PET-OMAD-S (machine-learned potential) run on nitratine (NaNO3) (R-3c), +1.2% biaxial strain in the (0001) plane finished: volume = 13 Å³ per atom; vs measured: unstrained NaNO3 (R-3c): volume = 12.48 Å³/atom (293 K, diffraction)
PBE run on half-Heusler YPdBi finished: volume = 25 Å³ per atom
PET-OMat-S (machine-learned potential) run on Ce3TaO6Cl3 (P63/m), +0.8% biaxial strain in the (0001) plane finished: volume = 16 Å³ per atom; vs measured: unstrained Ce3TaO6Cl3 (P63/m): volume = 15.49 Å³/atom (diffraction)
r2SCAN run on BiSb (Fm-3m) finished: volume = 32 Å³ per atom
PBE run on AuBe (P213) finished: volume = 13 Å³ per atom; vs measured: volume = 12.71 Å³/atom (diffraction)
PBE run on YScInN₃ (P3m1, #156), under biaxial strain of +3% in the (0001) plane finished: volume = 14 Å³ per atom
PBEsol run on ScTaNO (P6̄m2, #187) finished: volume = 11 Å³ per atom
GFN1-xTB (tight binding) run on ordered Sn₀.₂Si₀.₃Ge₀.₅ (Imm2, #44), uniaxial strain ε = +3% along [010] finished: volume = 25 Å³ per atom
PBE+U run on Eu3Co3Ga (Cmcm) finished: volume = 22 Å³ per atom
PBEsol run on ordered W₀.₇₅Mo₀.₂₅Ge₀.₂₅Si₁.₇₅ (Pmm2, #25) finished: volume = 14 Å³ per atom
r2SCAN run on D022 TiAl₃ finished: volume = 16 Å³ per atom
PET-MAD-S 1.6+D3(BJ) (machine-learned potential) run on ordered Sn₀.₅Ge₀.₅F₄ (C2/m, #12) finished: volume = 12 Å³ per atom
PBEsol run on AuCu3-type LaPd₃ finished: volume = 18 Å³ per atom; vs measured: volume = 18.89 Å³/atom (diffraction)
PBEsol run on skutterudite IrSb₃, uniaxial strain ε = -1.6% along [111] finished: volume = 25 Å³ per atom; vs measured: unstrained IrSb3 (Im-3): volume = 24.73 Å³/atom (diffraction)
rigid-ion Morse (force field) run on ordered Mg₀.₅Zn₀.₅O (P1, #1), Cm atomic arrangement with 58% mixed pairs finished: volume = 12 Å³ per atom
optB88-vdW run on Ag₂CuSn (P3m1, #156), under an applied pressure of 8 GPa finished: volume = 17 Å³ per atom